Computed values

crystal & symmetry & system & method & calculated band gap [eV] & measured \\
\hline
Ba3Be3As2PH3 & R3 & - & revTPSS & 1.56 & - \\
La2PdO2 & I4/mmm & - & AM05 & 0.31 & - \\
Bi3Sb3S4Te5 & P1 & - & HSE06+D3 & 1.05 & - \\
Ru$_{2}$RhPt & P4mm, tetragonal & (110) surface plane, 7.6-Å-thick slab & DFT-PBEsol & 0.00 & - \\
FeNb$_{2}$S$_{6}$ & C2/m, monoclinic & 2D sheet, number of layers: 2 & PBEsol+DMFT & 0.00 & - \\
Y$_{5}$SiSe$_{5}$ & C2/m, monoclinic & - & DFT-HSE06 & 0.00 & - \\
RhSbSe4 & C2/m & sheet, 3 layers & HSE06+D3 & 1.15 & - \\
CdHg2ZnS4 & C2 & - & DFT-HSE06 & 1.45 & - \\
Sc8Te7Se5 & P1 & - & HSEsol & 0.86 & - \\
MgZr$_{2}$N$_{3}$ & Pnma, orthorhombic & (001) surface plane, 14.3-Å-thick slab & DFT-PBEsol & 0.00 & - \\
FeRhPdZn & F$\bar{4}$3m, cubic & (110) surface plane, 8.4-Å-thick slab & DFT-r2SCAN & 0.00 & - \\
Ge$_{9}$C & R3m, rhombohedral & - & DFT-HSE06 & 0.00 & - \\
Hf$_{5}$In$_{2}$ & C2/m, monoclinic & (100) surface plane, 6.3-Å-thick slab & HSE12s & 0.00 & - \\
WMoS$_{3}$Se & - & 2D sheet & rev-vdW-DF2 & 1.75 & - \\
Zn$_{2}$SnSe$_{2}$S$_{2}$ & P2, monoclinic & - & DFT-HSE06 & 1.74 & - \\
Fe$_{2}$Pt$_{3}$ & Fdd2, orthorhombic & (100) surface plane, 6.9-Å-thick slab & HSEsol & 0.00 & - \\
TaCoCuAl & F$\bar{4}$3m, cubic & (110) surface plane, 10.5-Å-thick slab & OFR2 & 0.00 & - \\
ScMnGe & P4/nmm & (100) surface, 9.5 Å film & DFT-HSE06 & 0.00 & - \\
TlF & - & (010) film, about 9 Å thick, with K for the outermost Tl & HSEsol & 4.45 & - \\
MgZn3V2O8 & R-3m & - & DFT-r2SCAN & 0.00 & - \\
PtNiCu$_{6}$ & C2/m, monoclinic & - & DFT-HSE06 & 0.00 & - \\
LaSn & - & (001) slab, about 13 Å thick, with strontium in place of the outermost lanthanum & DFT-HSE06 & 0.00 & - \\
AlB2-type hafnium diboride & P6/mmm, hexagonal & (10$\bar{1}$1) surface plane, 6.4-Å-thick slab & DFT-HSE06 & 0.00 & bulk HfB2 (P6/mmm): band gap 0 eV (a metal, no gap) \\
LaGe & Cmcm & - & HISS & 0.00 & LaGe (Pnma): band gap 0 eV (a metal, no gap) \\